PET-MAD-S 1.6 (machine-learned potential) gives Ge4SSe2Te (space group #160) an arithmetic mean of the Voigt and Reuss shear moduli of 22.30 GPa, a VRH-averaged elastic modulus E of 54.17 GPa, a C11 of 84.59 GPa, a C12 of 23.79 GPa, a C13 of 23.19 GPa and a C33 of 26.28 GPa.
PET-MAD-S 1.6 (machine-learned potential) gives AgSbTe2 (space group #65) an arithmetic mean of the Voigt and Reuss shear moduli of 23.07 GPa, a VRH-averaged elastic modulus E of 59.81 GPa, a Poisson's ratio (Voigt–Reuss–Hill average) of 0.296, a longitudinal acoustic velocity (polycrystalline average) of 3.326 km s⁻¹, a transverse acoustic velocity vT in polycrystalline form of 1.790 km s⁻¹ and a ΘD (elastic) of 196.0 K. Measurements on AgSbTe2 (alloy, Fm-3m) find a longitudinal speed of sound of 2.758 km/s (97% dense, ultrasonic pulse-echo) and a transverse speed of sound of 1.629 km/s (97% dense, ultrasonic pulse-echo).
MACE-MPA-0 (machine-learned potential) predicts that CsAuS2O8 (space group #2) has an arithmetic mean of the Voigt and Reuss shear moduli of 8.32 GPa, a VRH-averaged elastic modulus E of 21.16 GPa, a Poisson's ratio (Voigt–Reuss–Hill average) of 0.271, a longitudinal acoustic velocity (polycrystalline average) of 2.540 km s⁻¹, a transverse acoustic velocity vT in polycrystalline form of 1.424 km s⁻¹ and a ΘD (elastic) of 181.4 K.
PET-OMat-S (machine-learned potential) gives YAg4In (space group #65) an arithmetic mean of the Voigt and Reuss shear moduli of 25.09 GPa, a VRH-averaged elastic modulus E of 67.63 GPa, a Poisson's ratio (Voigt–Reuss–Hill average) of 0.348, a longitudinal acoustic velocity (polycrystalline average) of 3.625 km s⁻¹, a transverse acoustic velocity vT in polycrystalline form of 1.751 km s⁻¹ and a ΘD (elastic) of 210.8 K.
MACE-MPA-0 (machine-learned potential) predicts that Hg2Mg3Se3Te2 (space group #8) has an arithmetic mean of the Voigt and Reuss shear moduli of 14.31 GPa, a VRH-averaged elastic modulus E of 38.03 GPa, a Poisson's ratio (Voigt–Reuss–Hill average) of 0.329, a longitudinal acoustic velocity (polycrystalline average) of 3.311 km s⁻¹, a transverse acoustic velocity vT in polycrystalline form of 1.671 km s⁻¹ and a ΘD (elastic) of 177.0 K.
MACE-MPA-0 (machine-learned potential) predicts that Zn2Hg2SeTe3 (space group #156) has an arithmetic mean of the Voigt and Reuss shear moduli of 16.33 GPa, a VRH-averaged elastic modulus E of 43.25 GPa, a C11 of 63.91 GPa, a C12 of 33.65 GPa, a C13 of 24.83 GPa and a C33 of 73.87 GPa.
PET-OMat-S (machine-learned potential) predicts that AgTl5 (space group #140) has an arithmetic mean of the Voigt and Reuss shear moduli of 3.57 GPa, a VRH-averaged elastic modulus E of 10.24 GPa, a C11 of 28.36 GPa, a C12 of 23.57 GPa, a C13 of 23.08 GPa and a C33 of 33.49 GPa.
PET-OMat-S (machine-learned potential) predicts that MoAu5 (space group #65) (remark: not the ground state) has an arithmetic mean of the Voigt and Reuss shear moduli of 26.13 GPa, a VRH-averaged elastic modulus E of 73.80 GPa, a Poisson's ratio (Voigt–Reuss–Hill average) of 0.412, a longitudinal acoustic velocity (polycrystalline average) of 3.216 km s⁻¹, a transverse acoustic velocity vT in polycrystalline form of 1.244 km s⁻¹ and a ΘD (elastic) of 161.1 K.
PET-OMat-S (machine-learned potential) gives Y2Ag2MgGa2 (space group P1) (P1 order) an arithmetic mean of the Voigt and Reuss shear moduli of 25.41 GPa, a VRH-averaged elastic modulus E of 67.66 GPa, a maximum zone-centre vibrational frequency of the computational cell of 319.1 1/cm, an energy relative to the C2/m ordering of 41.16 meV per atom, a Poisson's ratio (Voigt–Reuss–Hill average) of 0.331 and a longitudinal acoustic velocity (polycrystalline average) of 4.040 km s⁻¹.
MACE-MPA-0 (machine-learned potential) predicts that Mg2ZrSnO6 (space group #146) has an arithmetic mean of the Voigt and Reuss shear moduli of 84.02 GPa, a VRH-averaged elastic modulus E of 213.8 GPa, a C11 of 277.0 GPa, a C12 of 109.8 GPa, a C13 of 97.12 GPa and a C33 of 249.3 GPa.
MACE-MPA-0 (machine-learned potential) predicts that Ba2SnO4 (space group #70) has an arithmetic mean of the Voigt and Reuss shear moduli of 20.31 GPa, a VRH-averaged elastic modulus E of 54.47 GPa, a Poisson's ratio (Voigt–Reuss–Hill average) of 0.341, a longitudinal acoustic velocity (polycrystalline average) of 4.038 km s⁻¹, a transverse acoustic velocity vT in polycrystalline form of 1.983 km s⁻¹ and a ΘD (elastic) of 240.3 K.
PET-OMat-S (machine-learned potential) gives Hf3W (space group #71) an arithmetic mean of the Voigt and Reuss shear moduli of 42.86 GPa, a VRH-averaged elastic modulus E of 114.1 GPa, a Poisson's ratio (Voigt–Reuss–Hill average) of 0.331, a longitudinal acoustic velocity (polycrystalline average) of 3.419 km s⁻¹, a transverse acoustic velocity vT in polycrystalline form of 1.719 km s⁻¹ and a ΘD (elastic) of 209.4 K.
SevenNet-l3i5 (machine-learned potential) gives HfMoNiGa5 (space group #25) an arithmetic mean of the Voigt and Reuss shear moduli of 31.44 GPa, a VRH-averaged elastic modulus E of 87.43 GPa, a Poisson's ratio (Voigt–Reuss–Hill average) of 0.390, a longitudinal acoustic velocity (polycrystalline average) of 4.375 km s⁻¹, a transverse acoustic velocity vT in polycrystalline form of 1.856 km s⁻¹ and a ΘD (elastic) of 250.5 K.
MACE-MPA-0 (machine-learned potential) gives WPd6Ga (space group P4/mmm) an arithmetic mean of the Voigt and Reuss shear moduli of 78.83 GPa, a VRH-averaged elastic modulus E of 206.5 GPa, a C11 of 266.5 GPa, a C12 of 143.1 GPa, a C13 of 141.9 GPa and a C33 of 243.0 GPa.
PET-OMat-S+D3(BJ) (machine-learned potential) predicts that Al2TeS4 (space group #12) (on the lattice of In2TeS4) has an arithmetic mean of the Voigt and Reuss shear moduli of 10.35 GPa, a VRH-averaged elastic modulus E of 21.03 GPa and a Poisson's ratio (Voigt–Reuss–Hill average) of 0.016.
vdW-DF-C09 predicts that CsKPdSi2 (space group #187) has an arithmetic mean of the Voigt and Reuss shear moduli of 8.18 GPa, a VRH-averaged elastic modulus E of 21.85 GPa and a Poisson's ratio (Voigt–Reuss–Hill average) of 0.335.